Calculated properties

- NiRbBr3 (#221): r²SCAN calculated band gap 1.14 eV
- PdScY (#62): r²SCAN formation energy -0.66 eV/atom
- Rb3V2Br7 (Cmmm): r2SCAN+U volume 33.2 Å³/atom
- BiBO3 (#167): r2SCAN+rVV10 formation energy -2.01 eV/atom
- ZrBr2 (R3m): r2SCAN+rVV10 density 5.59 g/cm³, cohesive energy 4.50 eV/atom; vs experimental value: ZrBr2 (phase not stated): density = 5 g/cm³
- PdSeS (#14): HSE06 calculated band gap 0.99 eV; vs experimental value: PdSeS (alloy, Pbca): band gap = 0.65 eV
- SnMn4K2Te3 (#38): r²SCAN density 4.48 g/cm³, energy above competing phases 91 meV/atom, cohesive energy 3.08 eV/atom
- ZnReSc (#156): r²SCAN formation energy -0.34 eV/atom
- SCl6 (#82): r2SCAN+D4 volume 29.1 Å³/atom
- Li5Y2Al3Si4 (Immm): PBE volume 17.8 Å³/atom
- VNaH4 (#99): r²SCAN net magnetic moment 0.00 μB/atom
- Na4LiC3N5 (#107): r²SCAN volume 12.4 Å³/atom